We ran PBE on ordered SrZr0.5Ti0.5O3 (Fm-3m) and found that its formation energy from the elements is -3.2 eV atom⁻¹.
We ran PBE+D3 on ordered AlP0.25Sb0.75 (Cm) and found that its formation energy from the elements is -0.2 eV atom⁻¹.
When the (11-20) surface of ZnSiN2 (R3m) (6.1 Å film) is calculated with HSE06@PBE, the calculated lowest direct bandgap is 2.742 eV.
In the lab, bulk InGaZnO4 (R-3m) shows a band gap of 3.27 eV (powder, optical gap). We ran HSE06@PBE on the (11-20) surface of InGaZnO4 (indium gallium zinc oxide) (R3m) (6.7 Å film) and found that its calculated lowest direct bandgap is 3.150 eV.
When N substituting for C in TiNbInC (P-6m2) (1 in 8) is calculated with r2SCAN (remark: doubtful: it includes the strain energy of another functional's geometry), the ΔE_sub is -1.2 eV.
We ran WC on HgMnO3 (Pm-3m) and found that its net spin moment is 0.6 μ_B/atom.
We ran r2SCAN+D3(BJ)-ATM on the (010) surface of Sc2AlInN4 (Cm) (6.3 Å film) and found that its calculated Eg is 1.3 eV.
We ran r2SCAN on a neutral Ta vacancy (next to 4 Mo, 8 Ta and 2 W) in Ta3WMo2 (Amm2) (24-atom cell) and found that its largest displacement of a host atom is 0.095 Å.
We ran r2SCAN on Cd substituting for Al in SrAlSi (P-6m2) (1 in 8) and found that its D(E) averaged from about 0.4 eV below to about 0.4 eV above EF is 0.352 states/eV per atom.
We ran MACE-MPA-0 (machine-learned potential) on MgZnSi2O6 (R3) and found that its bulk elastic modulus is 179 GPa.
We ran r2SCAN on Cd3S2Se (Imm2) and found that its calculated Eg is 1.3 eV.
We ran PBE+U on rutile chromium(IV) oxide and found that its D(E) averaged from about 0.4 eV below to about 0.4 eV above EF is 0.175 states/eV per atom, its spin polarisation near the Fermi level is 98.82 % and its largest local magnetic moment (spin contribution) is 2.347 μB.
When the (110) chalcopyrite AGS surface (I-42d) (6.1 Å film) is calculated with PW91 (remark: doubtful: it includes the strain energy of another functional's geometry), the surface formation energy is 0.4 J/m^2.
When a neutral S vacancy (site 1 of 3) in a sheet of Hf2ZrSeS5 (36-atom cell) is calculated with PBEsol, the WF is 5.0 eV.
When ordered LaAu3Sn0.5Si0.5Al (C2/m) is calculated with PBE, the D(E) averaged from about 0.4 eV below to about 0.4 eV above EF is 0.387 states/eV per atom.
We ran PBE on a neutral In vacancy (site 5 of 6) in In6PAs3Sb2 (P3m1) (36-atom cell) (remark: doubtful: the moment doesn't fit the electron count, so bands are partly filled on this k-mesh) and found that its calculated highest occupied to lowest unoccupied eigenvalue gap is 0.000 eV.